DFT results

HSE12 gives hexagonal ordered Sc2In0.5Al0.5 [No. 187] (remark: without LO-TO splitting) a highest phonon wavenumber at q = 0 (without LO–TO splitting) of 284 1/cm.
PET-MAD-S 1.6+D3(BJ) (machine-learned potential) gives YAt3 [Cmcm] an ω_max(Γ) of the simulation cell of 154.3 1/cm.
TM predicts that TaWV2S8 [Pmm2] (remark: doubtful: it includes the strain energy of another functional's geometry) has a formation energy of -1.00 eV/atom.
DSH predicts that cubic Au3VSe4 [No. 215] (-0.75% biaxial strain in the (110) plane) has a theoretical bandgap of 1.55 eV.
DFT-LDA predicts that NiAu3In2 [P-3m1] (remark: without LO-TO splitting) has a highest phonon wavenumber at q = 0 (without LO–TO splitting) of 180 1/cm.
PBEsol+D3 gives zincblende mercury sulfide (+1% uniaxial strain along [001], other dimensions held) (remark: doubtful: the differences between the cells may be largely numerical noise or rounding) a min. optical phonon freq. at Γ (imag. as negative) of 211.1 1/cm.
DFT (r2SCAN) predicts that trigonal LiLuTe2 [No. 164] has a one-third of the trace of the high-frequency dielectric tensor of 7.739 and a long-wavelength index of refraction (isotropic average) of 2.782.
r2SCAN+rVV10 predicts that monoclinic CdThBr6 [No. 12] (remark: doubtful: it includes the strain energy of another functional's geometry) has a formation energy of -1.79 eV/atom.
hybrid DFT (HSE06) predicts that tetragonal Ta4CoSi [No. 97] (-0.8% uniaxial strain along [110]) has a N(E) within ~0.2 eV of EF of 0.706 states/eV per atom, an E_strained − E_unstrained of 1.004 meV per atom and a σ_uniaxial (tensile > 0) of -2.657 GPa.
In the lab, Te (P3121) at ambient pressure shows a volume of 34.00 Å³/atom (diffraction). DFT-LDA predicts that rhombohedral tellurium [No. 148] (at 0.5 GPa) has a volume per atom of 31.6 Å^3/atom.
r2SCAN+D4 predicts that orthorhombic K3AgCl4 [No. 65] has a me* of 0.45 m0.
DFT (PBEsol) predicts that tetragonal Ta5Fe [No. 123] has a total magnetic moment per atom of 0.06 μB/atom.
MACE-MPA-0 (machine-learned potential) predicts that Zr2Fe [Cmcm] (remark: without LO-TO splitting) has a highest phonon wavenumber at q = 0 (without LO–TO splitting) of 204 1/cm.
hybrid DFT (HSE06) gives tetragonal Ag5Al [No. 123] (+1.5% uniaxial strain along [100], other dimensions held) a min. optical phonon freq. at Γ (imag. as negative) of 55.35 1/cm.
r2SCAN+D3(BJ) gives In3GaSe3S [Cm] (+1.5% uniaxial strain along [001]) a longest Se–X distance (X = first-shell neighbor) of 2.668 angstrom and a strain averaged over the two transverse directions of -0.400 %.
DFT (PBEsol) predicts that monoclinic CdScGaSe2Te2 [No. 5] has an elastic-constant Debye temperature TD of 145.7 K.
DFT (PBEsol) gives MgScHf2N [P4/mmm] a B0 of 129 GPa.
DFT (r2SCAN) gives monoclinic ZrVC [No. 11] (on the lattice of NbVC) a N(E) within ~0.2 eV of EF of 0.725 states/eV per atom, a direction-averaged ωp of 3.834 eV and a direction-averaged resistivity scaling figure of merit (ρ0λ) of 11.20 10⁻¹⁶ Ω m².
hybrid DFT (HSE06) gives orthorhombic Ca3SnF2 [No. 63] (+1.6% biaxial strain in the (001) plane) a theoretical bandgap of 1.55 eV.
Experiment gives ScVO4 (I41/amd) at ambient pressure an optical gap of 3.49 eV (77 K, lowest band of the luminescence excitation spectrum). HISS gives zircon-type ScVO4 [I41/amd] (at 4 GPa) a theoretical minimum direct band gap of 5.090 eV.
DFT-LDA gives monoclinic MoGeO2 [No. 12] (-3% biaxial strain in the (010) plane, other dimensions held) a N(E) within ~0.2 eV of EF of 0.322 states/eV per atom, a mean Fermi speed of 6.402 10⁵ m/s, an E_strained − E_unstrained of 28.13 meV per atom and a direction-averaged in-plane stress σip (positive for tension) of -14.80 GPa.
r2SCAN+SOC gives orthorhombic Hg2CdTe3 [No. 44] (remark: doubtful: it includes the strain energy of another functional's geometry) a formation energy of -0.34 eV/atom.
DFT (PBEsol) gives cubic ordered CsCd0.5Zn0.5F3 [No. 225] a static k value of 8.8.
hybrid DFT (HSE06) predicts that Y2CuZn [P4/mmm] has a B0 of 64 GPa.